Within GGA-PBEsol, a neutral Mg monovacancy in monoclinic magnesium metavanadate (C2/m) (calculated in a cell of 54 atoms) is found to have a cell spin magnetic moment of 2 μB and a maximum spin magnetic moment on a single atom of 0.210 μB.
trigonal CrMoCN (P-3m1) was studied in r²SCAN, where its formation energy per atom equals -0.2 eV per atom.
Within PBEsol+DMFT, a (001) film of Co2PtNi2 (about 8 Å thick ({110} on the underlying tetragonal axes), with Fe for the outermost Co) is found to have a largest long-lived d-shell local moment in the paramagnetic state of 2.892 μB and a largest instantaneous d-shell magnetic moment of 3.001 μB.
Within HSE, a trigonal MnFeCoNi(11-20) slab (P3m1) (6.1 Å thick film) (remark: doubtful) is found to have a work function Φ of 3.6 eV.
a hexagonal HfAuAl(11-20) slab (P-6m2) (8.8 Å thick film) was studied in r²SCAN, where its surface formation energy equals 1.9 J m⁻².
orthorhombic Ta2TiNb3Mo10 (Amm2) was studied in r²SCAN, where its DOS near EF (about ±0.4 eV) equals 0.645 states/eV per atom and its mixing energy relative to TaNb2Mo5 and TaTi2Mo5 in the I4/mmm structure equals -6.284 meV/atom.
an orthorhombic CaRu2CP(100) slab (Cmcm) (3.8 Å thick film) was studied in GGA-PBEsol, where its DOS near EF (about ±0.2 eV) equals 0.578 states/eV per atom.
Sr4Li4CuAg3O8 (Pm) was studied in GGA-PBEsol (remark: doubtful: the cell and its end members may not have kept one structure), where its mixing energy relative to SrLiCuO2 and SrLiAgO2 in the P-4m2 structure equals -6.135 meV/atom.
The (001) surface of ScPd4Au5 (P-1) (6.1 Å film) was studied in HSE, where its DOS near EF (about ±0.2 eV) equals 0.229 states/eV per atom.
Within r²SCAN, orthorhombic BaPb3Mg2F12 (Amm2) is found to have a V/N of 14 Å^3/atom.
Within GGA-PBEsol, Li substituting for Pd in trigonal Sr6PdNi (P-31c) (sublattice concentration 1/4) (remark: doubtful) is found to have an energy of substitution of 1.8 eV.
The (001) surface of CoPSe (P213) (11.0 Å film) was studied in HSE, where its calculated direct band gap equals 1.065 eV.
cubic MnNi2Zn (Fm-3m) was studied in GGA-PBEsol, where its DOS near EF (about ±0.4 eV) equals 0.616 states/eV per atom, its spin polarization P close to the Fermi level equals -22.02 % and its maximum spin magnetic moment on a single atom equals 3.253 μB.
A two-dimensional (2D) nanosheet of 1T-niobium ditelluride (P-3m1) (1 ML) was studied in rVV10, where its cleavage energy equals 0.5 J m⁻².
Within HSE, a tetragonal AuPb3(101) slab (I-42m) (8.0 Å thick film) is found to have a calculated VBM–CBM gap of 0.0 eV. As measured, bulk AuPb3 (I-42m) has a band gap of 0 eV (a metal, no gap).
monoclinic Nb2V2C3 (C2/m) was studied in GGA-PBEsol, where its DOS near EF (about ±0.2 eV) equals 0.518 states/eV per atom, its polycrystalline shear modulus in the Voigt-Reuss-Hill approximation equals 147.5 GPa, its isotropic Young's modulus in the Voigt–Reuss–Hill (VRH) scheme equals 367.4 GPa, its νH equals 0.245, its longitudinal wave speed cL in a polycrystal equals 7.975 km/s and its transverse sound velocity vt of the polycrystalline aggregate equals 4.634 km/s.